Compound	Symmetry	Case	Method	Atomic volume [A^3/atom]	measured
KLi2AlF6	Imm2	-	r2SCAN+rVV10	12	-
CsWAsO₆	P4₁22	-	DFT-r2SCAN	14	-
Sc₃InO	Pm3̄m	-	DFT-r2SCAN	17	-
Mo₃Se₂Br	P2₁/m	-	rev-vdW-DF2	24	-
Heusler Ru₂TiGa	Fm3̄m	-	DFT-r2SCAN	14	-
lithium fluoroborate (LiBF₄)	Cc	-	r2SCAN+rVV10	14	LiBF4 (P3121): volume 12.67 Å³/atom (200 K, diffraction)
BaAg₂P₂	I4/mmm	-	DFT-r2SCAN	21	-
NaBa₂WO₅(OH)	Cm	-	DFT-r2SCAN	14	-
Li₅Ir₂PdPt₂	P6̄m2	-	r2SCAN+rVV10	13	-
Mn₂RuRh	Fm3̄m	-	DFT-r2SCAN	14	-
K₂LiCuF₆	Fm3̄m	-	DFT-HSE06	13	-
MgCoB	Pnma	-	DFT-r2SCAN	11	-
mercury(II) iodide (HgI₂)	Pna2₁	-	r2SCAN+rVV10	40	HgI2 (P42/nmc): volume 39.46 Å³/atom (diffraction)
BFN (Ba₂FeNbO₆)	P4/mmm	-	DFT-r2SCAN	13	-
TiNbN₂	R3̄m	-	DFT-r2SCAN	10	-
BiCdO₂I	Cmcm	-	r2SCAN+D4	21	-
YZrGe2	Amm2	-	DFT-PBE	21	-
CsCd2	Cmce	no spin	DFT-r2SCAN	40	-
SnBi	Fm-3m	-	r2SCAN+rVV10	31	-
rutile-type chromium dioxide	-	-	r2SCAN+rVV10	9	volume 9.50 Å³/atom (diffraction)
Sc₃Mg₅	Im3̄m	-	DFT-r2SCAN	23	-
Na2Zn(N3)4	C2/m	-	DFT-r2SCAN	14	-
Cd₂P₃Cl	C2/c	-	r2SCAN+rVV10	22	Cd2P3Cl (Cc): volume 22.13 Å³/atom (diffraction)
ZrCo₂B₂	I4/mmm	-	DFT-r2SCAN	10	-